Calculated properties

At the PET-OMat-S (machine-learned potential) level, ScB3N4 (space group P-43m) (P-42m order) shows a V/N of 7.9 Å³ per atom.
According to PET-OMat-S (machine-learned potential), rhombohedral Ba2NiPdO6 (space group R3, #146) has a second-order elastic constant C44 of 40.50 GPa, a VRH Poisson's ratio of 0.342, a polycrystalline longitudinal sound velocity of 4.402 km s⁻¹, a polycrystalline transverse sound velocity of 2.158 km s⁻¹ and a θ_D from the mean sound velocity of 290.5 K.
At the HSE06 level, trigonal BaTiTe3 (space group P3m1, #156) (remark: doubtful) shows a calculated minimum vertical band gap of 0.782 eV.
At the PBEsol level, Cu2AgSb (space group P4/mmm) shows a formation energy per atom of 0.11 eV/atom.
According to PET-MAD-S 1.6 (machine-learned potential), tetragonal Ba2CdSe2F2 (space group P-4m2, #115) (+1.2% [100]/[001] shear strain) has a strain energy per atom of 0.360 meV atom⁻¹ and a σ_shear of 0.384 GPa.
At the PBEsol level, monoclinic Cu2SnSeS2 (space group Cc, #9) shows a lowest optical-branch frequency at the BZ center (negative for an imaginary mode) of 50.58 cm^-1.
At the PET-OMAD-S (machine-learned potential) level, tetragonal Li2AlGaSe4 (space group I-4, #82) shows a formation energy per atom of -0.97 eV/atom.
According to r2SCAN, cubic TaFe (space group Pm-3m, #221) (noncollinear tetrahedral spin configuration) (remark: doubtful) has an energy relative to the FM-initialized state of 83.14 meV per Fe atom.
According to MS2, orthorhombic NbW (space group Cmmm, #65) has a DOS within ~0.4 eV of E_F of 0.724 states/eV per atom.
According to HSE06, cubic BaPO3 (space group Fm-3m, #225) has a V/N of 11.7 Å³ per atom.
At the PBEsol level, tetragonal La2MoO6 (space group I-42m, #121) (under 6 GPa pressure) shows an onset of the high-absorption region (α ≥ 10/μm) of 4.095 eV, a reflectance at 589 nm of 15.78 %, a n(589 nm) of 2.318, an extinction coefficient k at 589 nm of 0.000, a n(193 nm) of 2.219 and an extinction coefficient k at 193 nm of 1.427.
According to PBEsol, rhombohedral HfTi2Ta2N5 (space group R-3m, #166) (remark: doubtful) has a DOS within ~0.2 eV of E_F of 0.364 states/eV per atom.
According to mBEEF, pyrite iridium(IV) oxide (under biaxial strain of +1.5% in the (001) plane) has a DOS within ~0.4 eV of E_F of 0.634 states/eV per atom.
According to PBEsol, USb (space group Pm-3m) has an a-axis lattice constant of 3.666 angstrom, a density of 12.13 g cm⁻³ and an average nearest-neighbor distance of 3.175 angstrom. In experiments on USb (NaCl type, Fm-3m), the density is 9.98 g/cm³.
According to r2SCAN, cubic Ta2MoOs (space group Fm-3m, #225) has a density of 16.55 g cm⁻³, an average nearest-neighbor distance of 2.764 angstrom, an a-axis lattice constant of 6.384 angstrom and a mean bond length between the Os site and its 8 nearest neighbours of 2.764 angstrom.
At the MACE-MPA-0 (machine-learned potential) level, tetragonal SrFeAlSe4 (space group P4/nbm, #125) shows a Hill-averaged shear modulus G_H of 12.15 GPa, a Hill Young's modulus E_H of 31.70 GPa, a second-order elastic constant C11 of 43.74 GPa, a second-order elastic constant C12 of 23.39 GPa, a second-order elastic constant C13 of 14.50 GPa and a second-order elastic constant C33 of 50.65 GPa.
At the optB86b-vdW+U level, orthorhombic uranous-uranic oxide (U3O8) (space group Cmmm, #65) (Cmmm starting structure) shows a maximum local spin moment of 1.061 μB.
According to PBEsol, V4RhPt (space group F-43m) has a V/N of 13.2 Å³ per atom.
According to rigid-ion Morse (force field), orthorhombic SrCaTiO4 (space group Cmcm, #63) (keeping the SrCaGeO4 lattice) has a bulk elastic modulus of 170 GPa.
According to LAK, hexagonal Ti4PbSn (space group P-6m2, #187) has a formation energy per atom of -0.08 eV/atom.
According to BEEF-vdW, triclinic Mo2Se3Te (space group P-1, #2) (P-1 ordering, 46% unlike pairs) (remark: doubtful: it includes the strain energy of another functional's geometry) has a formation energy per atom of -0.42 eV/atom.
According to LDA, rhombohedral SiGeSb2Se6 (space group R-3, #148) (R-3 ordering, 100% unlike pairs) (remark: doubtful: it includes the strain energy of another functional's geometry) has a total-energy difference E − E(ordered R3) of 0.255 meV atom⁻¹.
According to PBEsol, La5As4Bi (space group I4/mmm) (-1% uniaxial strain along [110]) has a DOS within ~0.2 eV of E_F of 0.108 states/eV per atom, a strain energy per atom of 1.560 meV atom⁻¹ and a uniaxial stress (tension positive) of -1.657 GPa.
According to PBEsol, cubic VReFe4 (space group F-43m, #216) ((001) in-plane biaxial strain of +2%, no out-of-plane cell relaxation) has a net magnetization of 0.68 μB/atom.
According to PBEsol, tetragonal Cs3NbO8 (space group I-42m, #121) (remark: without LO-TO splitting) has a highest optical phonon frequency at Γ of 909 cm^-1. In experiments on Cs3NbO8 (I-42m), the highest zone-centre phonon is 835 cm⁻¹ (powder, room-temperature Raman).
At the SevenNet-0 (machine-learned potential) level, ScGaN2 (space group R-3m) shows a lowest optical-branch frequency at the BZ center (negative for an imaginary mode) of 111.2 cm^-1.
At the PBEsol level, tetragonal YUO4 (space group P4/mmm, #123) (under biaxial strain of +1.6% in the (001) plane) (remark: doubtful) shows a calculated electronic band gap of 0.00 eV.
At the HSEsol level, tetragonal LaFe2AlO6 (space group P4/mmm, #123) shows a net magnetization of 0.87 μB/atom.
At the PBEsol level, tetragonal LaScSb (space group I4/mmm, #139) shows a DOS within ~0.2 eV of E_F of 1.472 states/eV per atom.
According to r2SCAN0, orthorhombic LiCuZnHfS4 (space group P222, #16) (uniaxially strained by -1% along [010]) has a calculated minimum vertical band gap of 3.590 eV.
At the PET-MAD-S 1.6 (machine-learned potential) level, hexagonal Hf4ScGaN2 (space group P-6m2, #187) (uniaxially strained by +1% along [1-100]) shows a V/N of 16.7 Å³ per atom.
According to LDA, cubic TaAg (space group Pm-3m, #221) (keeping the TaRu lattice) has a calculated electronic band gap of 0.00 eV.